At the DFT-HSE06 level, Nb12WO33 [C2] shows a length of lattice vector a of 22.36 Å, a lattice constant b of 3.810 Å, a unit-cell parameter c of 17.78 Å, a density of 4.799 g/cm^3, a mean nearest-neighbor separation of 1.844 Å and an angle between the a and c axes of the conventional cell of 123.4 degrees. When it is measured, a = 22.3, b = 3.828, c = 17.749 Å (single crystal, single-crystal X-ray diffraction, on the paper's own axes). At the rMS-RPBEl level, YFeB [P4/nmm] (remark: doubtful) shows a ΔH$_{f}$ of -0.36 eV/atom.